First-principles data

Q: What does HISS give for rhombohedral CuInSe₂ [R-3m] ((0001) plane strained biaxially by +3%)?
A: The volume is 21 Å³/atom.
In the lab, unstrained CuInSe2 (I-42d) shows a volume of 24.29 Å³/atom (diffraction).

Q: What does HISS give for cubic LaSm₃N₄ [Pm-3m] (-3.6% strain along the [110] axis, no transverse cell relaxation)?
A: The net magnetic moment is 1.9 μB/atom.

Task: estimate the PBEsol+DMFT result for ZrNiBi [Cmcm].
Answer: largest lasting moment of a d shell in the paramagnet 0.033 μB, largest instantaneous moment of a d shell 1.039 μB and mass enhancement of the quasiparticles 1.078

Task: estimate the PET-OMAD-S (machine-learned potential) result for tetragonal ordered LuSe₀.₈S₀.₂ [I4/mmm].
Answer: elastic constant C44 13.02 GPa, Poisson's ratio (Hill average) 0.340, longitudinal speed of sound in a polycrystal 3.311 km/s, transverse speed of sound in a polycrystal 1.629 km/s and elastic Debye temperature 196.5 K

Task: estimate the MEAM (force field) result for V [Im-3m] (-1% biaxial strain in the (111) plane).
Answer: volume 14 Å³/atom
When unstrained V (Im-3m) is measured, the volume is 13.89 Å³/atom (diffraction).

Q: What does WC give for HfZn7 [Fm-3m]?
A: The density of states within about 0.2 eV of the Fermi level is 0.631 states/eV per atom.

Task: estimate the HSE06 result for MnFe3PtNi [Pmm2] (at 7.5 GPa).
Answer: calculated band gap 0.0 eV

Q: What does r2SCAN give for trigonal Rb₂NaFeH₆ [P-3m1]?
A: The density of states within about 0.2 eV of the Fermi level is 0.513 states/eV per atom, the spin polarisation near the Fermi level is -100 % and the largest spin moment on one atom is 0.948 μB.

Task: estimate the HSE06 result for orthorhombic Ga₂TaNbO₈ [Cmmm] (under 6 GPa pressure).
Answer: calculated smallest direct gap 3.301 eV

Task: estimate the PBEsol result for orthorhombic CrCu₃Al₂ [Cmmm].
Answer: density of states within about 0.2 eV of the Fermi level 0.524 states/eV per atom, spin polarisation near the Fermi level -3.17 %, largest spin moment on one atom 2.966 μB, magnetocrystalline anisotropy (positive for an easy axis) -0.006 meV/atom, magnetocrystalline anisotropy per volume (positive for an easy axis) -0.080 MJ/m³ and orbital moment of the most magnetic element -0.019 μB

Q: What does SevenNet-l3i5 (machine-learned potential) give for rhombohedral TaRu₄NiAl₂ [R-3m]?
A: The bulk modulus is 225 GPa.

Task: estimate the r2SCAN result for trigonal Sc₃PtZn₂ [P-3m1].
Answer: lattice constant a 4.677 Å, lattice constant c 5.738 Å, density 7.040 g/cm³ and mean distance to the nearest neighbour 2.838 Å